DFT results

Crystal, Space group, experiment, Theory, Result
6R-TaSe2, -, TaSe2 (phase not stated): bulk modulus 44 GPa, r²SCAN+rVV10, highest mode slope 3.1 cm-1/GPa; highest mode Gruneisen parameter 0.42; least Gruneisen parameter of modes from 50 cm-1 0.19; bulk modulus 37 GPa
Sc4TiN5, I4/mmm, -, DFT-r2SCAN, highest mode slope 3.0 cm-1/GPa; highest mode Gruneisen parameter 1.07; least Gruneisen parameter of modes from 50 cm-1 0.53; bulk modulus 225 GPa
NiBi3, Pnma, -, r²SCAN+rVV10, highest mode slope -0.8 cm-1/GPa; highest mode Gruneisen parameter -0.15; bulk modulus 39 GPa
BaMg4Ge3, P4/mmm, -, DFT-r2SCAN, highest mode slope 6.1 cm-1/GPa; highest mode Gruneisen parameter 1.02; least Gruneisen parameter of modes from 50 cm-1 1.0; bulk modulus 52 GPa
ZnAl2O4 spinel, -, "bulk modulus 201.7 GPa (gahnite, powder, isothermal, third-order Birch-Murnaghan, unusually high K' = 7.62)", DFT-r2SCAN, highest mode slope 4.5 cm-1/GPa; highest mode Gruneisen parameter 1.23; least Gruneisen parameter of modes from 50 cm-1 0.22; bulk modulus 213 GPa
Ti5Ga3, I4/mcm, -, DFT-r2SCAN, highest mode slope 4.4 cm-1/GPa; highest mode Gruneisen parameter 1.75; least Gruneisen parameter of modes from 50 cm-1 0.4; bulk modulus 123 GPa
wurtzite InP, -, InP (F-43m): bulk modulus 72.9 GPa, r²SCAN+rVV10, highest mode slope 6.4 cm-1/GPa; highest mode Gruneisen parameter 1.33; least Gruneisen parameter of modes from 50 cm-1 -1.9; bulk modulus 70 GPa
Ta5B6, Cmmm, -, DFT-r2SCAN, highest mode slope 4.0 cm-1/GPa; highest mode Gruneisen parameter 1.57; least Gruneisen parameter of modes from 50 cm-1 1.31; bulk modulus 305 GPa
CaIrO3, Pnma, "bulk modulus 198 GPa (single crystal, single-crystal compression to 8 GPa)", DFT-r2SCAN, highest mode slope 6.3 cm-1/GPa; highest mode Gruneisen parameter 1.96; least Gruneisen parameter of modes from 50 cm-1 0.1; bulk modulus 191 GPa
LaC6N9, Cmcm, -, DFT-r2SCAN, highest mode slope 5.2 cm-1/GPa; highest mode Gruneisen parameter 0.05; least Gruneisen parameter of modes from 50 cm-1 -1.2; bulk modulus 21 GPa
Ga(NH3)F3, Aem2, -, r²SCAN+rVV10, highest mode slope 2.2 cm-1/GPa; highest mode Gruneisen parameter 0.03; least Gruneisen parameter of modes from 50 cm-1 -0.2; bulk modulus 54 GPa
ZrSe, Pnma, -, DFT-r2SCAN, highest mode slope 3.5 cm-1/GPa; highest mode Gruneisen parameter 1.71; least Gruneisen parameter of modes from 50 cm-1 0.5; bulk modulus 111 GPa